{"compound": "LiCr₂InF₈", "space_group": "No. 97", "system": "spins alternating (101) planes", "method": "revPBE", "calculated band gap [eV]": 0.77}
{"compound": "rock-salt calcium monotelluride", "space_group": "No. 225", "system": "-1% uniaxial strain along [001]", "method": "HSE06@PBE", "calculated band gap [eV]": 2.30, "observed": "unstrained CaTe (Fm-3m): optical gap = 4.1 eV"}
{"compound": "MgZn2O3", "space_group": "P-3m1", "system": "+1.5% biaxial strain in the (0001) plane", "method": "rSCAN", "calculated band gap [eV]": 2.52, "observed": "MgZn2O3 (alloy, P63mc): band gap = 3.99 eV (film, optical transmission)"}
{"compound": "SrSn₂As₂", "space_group": "No. 166", "system": "+1.6% biaxial strain in the (0001) plane, other dimensions held", "method": "revPBE+D3(BJ)", "calculated band gap [eV]": 0.00}
{"compound": "Sc₂InGaO₆", "space_group": "No. 164", "system": "+3% uniaxial strain along [11-20]", "method": "HSE06", "calculated band gap [eV]": 3.51}
{"compound": "CuCo₂Ni", "space_group": "No. 25", "system": "+2.25% shear strain between [100] and [001]", "method": "PBEsol", "calculated band gap [eV]": 0.00}
{"compound": "GaAlB2N4", "space_group": "Pmm2", "method": "r2SCAN+D3(BJ)", "calculated band gap [eV]": 2.90}
{"compound": "HfZr3O8", "space_group": "P-4m2", "method": "HSE06@PBE", "calculated band gap [eV]": 6.17}
{"compound": "wurtzite SiGe", "space_group": "P63mc", "method": "GW (G0W0@PBE)", "calculated band gap [eV]": 0.90, "observed": "Si0.5Ge0.5 (alloy, amorphous): optical gap = 1.43 eV (film, hydrogenated a-Si,Ge:H, about 50 at.% Ge, magnetron sputtered, Tauc plot)"}
{"compound": "Au₃NbSe₃S", "space_group": "No. 160", "method": "PBE0@PBE", "calculated band gap [eV]": 1.88}
{"compound": "ZrTi₂N₃", "space_group": "No. 139", "system": "-2% biaxial strain in the (001) plane", "method": "PBE", "calculated band gap [eV]": 0.00}
{"compound": "ordered W₀.₅Mo₀.₅Te₂", "space_group": "No. 59", "system": "-0.75% uniaxial strain along [001]", "method": "rVV10", "calculated band gap [eV]": 0.75}
{"compound": "Pd5NiGe3", "space_group": "Amm2", "system": "-2.4% biaxial strain in the (001) plane", "method": "r2SCAN", "calculated band gap [eV]": 0.00}
{"compound": "HfSiO₄ (hafnium(IV) silicate)", "space_group": "No. 82", "system": "on the lattice of GeSiO4", "method": "AM05", "calculated band gap [eV]": 5.32, "observed": "unstrained HfSiO4 (amorphous): band gap = 6.0 eV"}
{"compound": "antiperovskite Ca3SnO", "space_group": "Pm-3m", "system": "+3.6% shear strain between [001] and [110]", "method": "PBEsol", "calculated band gap [eV]": 0.00}
{"compound": "La3Ru8B6", "space_group": "Fmmm", "system": "+5.4% shear strain between [100] and [001]", "method": "BLYP", "calculated band gap [eV]": 0.00, "observed": "unstrained La3Ru8B6 (Fmmm): band gap = 0 eV (a metal, no gap)"}
{"compound": "CoZr₃Ni₂Si₃", "space_group": "No. 156", "method": "optB88-vdW", "calculated band gap [eV]": 0.00}
{"compound": "beta-H₂CoO₂", "system": "-0.8% biaxial strain in the (0001) plane", "method": "rev-vdW-DF2", "calculated band gap [eV]": 0.00}
{"compound": "Sb₂Se₃ (diantimony triselenide)", "system": "ultrathin sheet", "method": "PBE", "calculated band gap [eV]": 0.56}
{"compound": "Tl₃GeF₇", "space_group": "No. 127", "system": "-0.8% biaxial strain in the (001) plane", "method": "SCAN", "calculated band gap [eV]": 3.86}
{"compound": "KLaSn₂O₆", "space_group": "No. 123", "method": "HSE06@PBE", "calculated band gap [eV]": 2.74}
{"compound": "ordered W₀.₂₅Mo₀.₇₅Se₂", "space_group": "No. 25", "system": "+3.6% shear strain between [100] and [010]", "method": "MS2", "calculated band gap [eV]": 0.85}
{"compound": "tetragonal lead(II) titanate", "system": "+1% biaxial strain in the (110) plane", "method": "mBJ", "calculated band gap [eV]": 2.42}
{"compound": "GaP (gallium monophosphide)", "system": "ultrathin sheet, on the lattice of GaAs", "method": "HSE06", "calculated band gap [eV]": 0.97}
{"compound": "Pb3Hg2S3Se2", "space_group": "R3m", "method": "HSEsol", "calculated band gap [eV]": 0.39}
{"compound": "Si₄CGe₃", "space_group": "No. 38", "system": "-1% uniaxial strain along [010]", "method": "revPBE", "calculated band gap [eV]": 0.00}
{"compound": "ordered Sc₀.₅In₀.₅N", "space_group": "No. 166", "system": "+1% biaxial strain in the (0001) plane", "method": "r2SCANh", "calculated band gap [eV]": 3.02}
{"compound": "Li₁₆Ta₂As₈O", "space_group": "No. 148", "method": "HSE06@PBE", "calculated band gap [eV]": 2.29}
{"compound": "ordered Ge₀.₇₅Si₀.₂₅", "space_group": "No. 115", "system": "-2% biaxial strain in the (100) plane", "method": "GW (G0W0@PBE)", "remark": "doubtful: the step to a band edge, which was taken from another method's bands, may not hold here", "calculated band gap [eV]": 0.52}
{"compound": "MgGeN₂ (magnesium germanium nitride)", "space_group": "No. 160", "method": "HSE06", "calculated band gap [eV]": 1.36, "observed": "MgGeN2 (Pna21): band gap = 4.28 eV (film, optical transmittance)"}
{"compound": "alpha-anhydrous cadmium sulfate", "method": "HSE06@PBE", "calculated band gap [eV]": 5.19}
{"compound": "α-trilithium antimonide", "method": "rSCAN", "calculated band gap [eV]": 0.80, "observed": "band gap = 1.0 eV (α, Na3As type, thermal gap, approximate)"}